Simulation summary

C₆H₂₀N₂O₉Pt (P1̄) by r2SCAN+rVV10 => energy above hull 150 meV/atom, cohesive energy 4.19 eV/atom, density 2.46 g/cm³, formation energy with spin-orbit coupling -0.656 eV/atom
rhombohedral Th₂Fe₇ by r2SCAN => shear modulus 52.9 GPa, Young's modulus 138 GPa, Poisson ratio 0.30, density 9.86 g/cm³, hydrostatic bulk modulus 116 GPa, universal anisotropy index 0.10
Ir2Zn (P-3m1) by r2SCAN => volume 14 Å³/atom
Mg₈RhPd₂ (C2/m) by r2SCAN => plasma frequency 5.44 eV, rms Fermi velocity 7.54 ×10⁵ m/s, resistivity times mean free path 13.4 ×10⁻¹⁶ Ω m², lowest plasma frequency 4.77 eV, highest plasma frequency 5.88 eV, resistivity times mean free path along best axis 11.7 ×10⁻¹⁶ Ω m²
CaLaSi₄ (I4̄m2) by r2SCAN => shear modulus 46.7 GPa, Young's modulus 116 GPa, Poisson ratio 0.24, density 3.77 g/cm³, hydrostatic bulk modulus 71.4 GPa, universal anisotropy index 0.28
MgZn₂Ga₂ (I4/mmm) by r2SCAN => resistivity times mean free path along worst axis 20.3 ×10⁻¹⁶ Ω m²
SrMg₃Ga (P2₁/m) by r2SCAN => width of hyperbolic range 0.00 eV, mean interband ε2 from 800 to 2500 nm 37
T′-Pr₂CuO₄ by r2SCAN (remark: 4f levels left out; 4f moments left out) => gap slope with pressure 3.6 meV/GPa, calculated gap slope with log volume -0.52 eV, calculated least direct gap slope with log volume -0.15 eV, log moment slope with log volume 0.11, hydrostatic bulk modulus 144 GPa; vs observed: bulk modulus = 160 GPa (powder, 300 K, X-ray diffraction under pressure)
ZrTaSb (I4/mmm) by r2SCAN => reflectance (450 nm) 49 %, reflectance (550 nm) 53 %, reflectance (633 nm) 55 %, reflectance (650 nm) 54 %
KTlSiTe2S (C2/m) by r2SCAN+SOC => valence spin splitting 0.00 meV, valence spin splitting coefficient α 0.00 eV Å, conduction spin splitting 0.00 meV, conduction spin splitting coefficient α 0.00 eV Å
NiGa3 (Pnma) by r2SCAN => interband ε2 (0.5 eV) 55, interband ε2 (0.75 eV) 38, interband ε2 (1 eV) 36, interband ε2 (1.25 eV) 38, interband ε2 (1.5 eV) 37, interband ε2 (2 eV) 31
Nb2WTe6 (C2/m) by r2SCAN+rVV10 => volume 27 Å³/atom
Na₃CeI₄Br₂ (C2) by r2SCAN+U => net magnetic moment 0.1 μB/atom
Cs₃BaSr₂Cl₉ (P3̄m1) by r2SCAN+rVV10 => electron mass (in the ab plane) 0.48 m_e, electron mass (along c) 0.45 m_e
Rb₂PbPuTe₄ (P2/m) by r2SCAN+rVV10 => hole mass (at 4° from a) 0.73 m_e, hole mass (along b) 1.9 m_e, hole mass (at 4° from the normal to the ab plane) 6.4 m_e
Mg6MnCrO8 (P4/mmm) by r2SCAN+U => nearest neighbours (Cr–O) 2.07 Å, nearest neighbours (Mg–O) 2.09 Å, nearest neighbours (Mn–O) 2.15 Å
Mg₆PdGa₂ (P6̄2m) by r2SCAN => nearest neighbours (Mg–Pd) 2.67 Å, nearest neighbours (Mg–Ga) 2.88 Å
Rb₃Y₃NpO₈ (R3̄m) by r2SCAN+U => volume 18 Å³/atom
La₃YZr₄O₁₄ (R3̄m) by r2SCAN shifted to the HSE06 gap => onset of direct absorption at 1 per μm 5.79 eV, calculated onset above band gap 0.49 eV, onset of direct absorption at 10 per μm 6.38 eV, direct absorption at 589 nm 0.00 per μm, efficiency of an ideal solar cell 0.5 μm thick by direct absorption 0.0 %
Bi6ZrO8(PO4)2 (C2) by r2SCAN => energy above hull 0.0 meV/atom, cohesive energy 4.85 eV/atom, density 7.73 g/cm³, formation energy with spin-orbit coupling -1.876 eV/atom
MnCu2Zn6 (C2/m) by r2SCAN => electrons per atom (filled shells, Mn 3d) 5.8, band centre from the Fermi level (filled shells, Mn 3d) -3.02 eV, electrons per atom (filled shells, Cu 3d) 9.8, band centre from the Fermi level (filled shells, Cu 3d) -3.43 eV, electrons per atom (filled shells, Zn 3d) 10, band centre from the Fermi level (filled shells, Zn 3d) -7.88 eV
TaWS₄ (Cmm2) by r2SCAN+rVV10 => plasma frequency 2.14 eV, rms Fermi velocity 3.19 ×10⁵ m/s, resistivity times mean free path 34.7 ×10⁻¹⁶ Ω m², lowest plasma frequency 0.67 eV, highest plasma frequency 2.89 eV, resistivity times mean free path along best axis 18.7 ×10⁻¹⁶ Ω m²
K₂Ag₂MgBr₆ (C2/m) by r2SCAN+rVV10 => distance to the next valence band 0.05 eV
Hg₄InBr (P1̄) by r2SCAN => mean Bader charge (Hg) -0.02 e, mean Bader charge (In) 0.68 e, mean Bader charge (Br) -0.62 e